HSE06+D3(BJ) gives 2H-tungsten(IV) selenide in P63/mmc a theoretical largest E_g near the Fermi energy of 1.216 eV and a theoretical energy of the lowest unoccupied state relative to the highest occupied state of 1.216 eV. When it is measured, the band gap is 1.16 eV (single crystal, indirect, photocurrent spectroscopy).
r²SCAN+D3(BJ) gives a neutral Cu interstitial in Hf5SSe9 in P3m1 (60-atom cell) a theoretical largest E_g near the Fermi energy of 0.557 eV and a theoretical energy of the lowest unoccupied state relative to the highest occupied state of 0.000 eV.
HSE06 predicts that baddeleyite titania has a theoretical largest E_g near the Fermi energy of 3.793 eV and a theoretical energy of the lowest unoccupied state relative to the highest occupied state of 3.793 eV. Experimentally, TiO2 (phase not stated) has a band gap of 3.0 eV (298 K).
HSE06 predicts that a neutral aluminum-site vacancy (VAl) in zinc aluminum selenide (ZnAl2Se4) in P-42m (supercell of 56 atoms) (remark: doubtful) has a theoretical largest E_g near the Fermi energy of 1.448 eV. As measured, undoped ZnAl2Se4 (I-4) has a band gap of 3.5 eV (single crystal, 298 K).
HSE06 gives MgZnHfO4 (magnesium zinc hafnium oxide) in Imma a theoretical largest E_g near the Fermi energy of 5.068 eV and a theoretical energy of the lowest unoccupied state relative to the highest occupied state of 5.068 eV.
PBEsol gives a neutral cadmium-site vacancy (VCd) (site 2 of 5) in Cd5ZnS4Se2 in Cm (supercell of 24 atoms) (remark: doubtful: the moment doesn't fit the electron count, so bands are partly filled on this k-mesh) a theoretical largest E_g near the Fermi energy of 0.986 eV and a theoretical energy of the lowest unoccupied state relative to the highest occupied state of 0.000 eV.
HSE06 predicts that In5Al3P2As6 in Cm has a theoretical largest E_g near the Fermi energy of 1.306 eV and a theoretical energy of the lowest unoccupied state relative to the highest occupied state of 1.306 eV.
DD-r²SCANH predicts that Zn4P6N12Se in I-43m has a theoretical largest E_g near the Fermi energy of 6.757 eV and a theoretical energy of the lowest unoccupied state relative to the highest occupied state of 6.757 eV.
GW (G0W0@HSE06) predicts that a neutral phosphorus-on-indium antisite (PIn) in InGa3P3As in Pm (supercell of 32 atoms) (remark: doubtful) has a theoretical largest E_g near the Fermi energy of 0.973 eV.
HISS predicts that spinel dimagnesium silicate has a theoretical largest E_g near the Fermi energy of 8.419 eV and a theoretical energy of the lowest unoccupied state relative to the highest occupied state of 8.419 eV. When Mg2SiO4 (forsterite, Pnma) is measured, the band gap is 8.7 eV (300 K, normal-incidence specular reflectance).
r²SCAN0 gives ordered MoS1.5Te0.5 in P-3m1 a theoretical largest E_g near the Fermi energy of 1.390 eV and a theoretical energy of the lowest unoccupied state relative to the highest occupied state of 1.390 eV.
HSE06 predicts that a neutral Cd vacancy in MgCdZn2O4 in Cmmm (32-atom cell) has a theoretical largest E_g near the Fermi energy of 2.164 eV, a theoretical energy of the lowest unoccupied state relative to the highest occupied state of 0.000 eV, a M_tot per cell of 2 Bohr magnetons and a largest local spin magnetic moment μ_spin of 0.196 Bohr magnetons.
WC gives neutral lithium in an interstitial position (Li_i) in B1 lead sulphide (supercell of 32 atoms) a theoretical largest E_g near the Fermi energy of 0.259 eV and a theoretical energy of the lowest unoccupied state relative to the highest occupied state of 0.000 eV. In the lab, undoped PbS (Fm-3m) shows a band gap of 0.41 eV (powder, diffuse reflectance).
PBEsol+D3 predicts that a neutral oxygen-site vacancy (VO) in BaCu2O4 (barium copper oxide) in I41/a (supercell of 28 atoms) has a theoretical largest E_g near the Fermi energy of 0.202 eV and a theoretical energy of the lowest unoccupied state relative to the highest occupied state of 0.133 eV.
HSE06 predicts that WMoSeTe3 in P3m1 has a theoretical largest E_g near the Fermi energy of 0.737 eV and a theoretical energy of the lowest unoccupied state relative to the highest occupied state of 0.737 eV.
HSE06 gives phosphorus-site arsenic (AsP) (site 4 of 5) in Ga4Al6P5Sb5 in Cm (As doping level: 10%) a theoretical largest E_g near the Fermi energy of 0.612 eV and a theoretical energy of the lowest unoccupied state relative to the highest occupied state of 0.612 eV.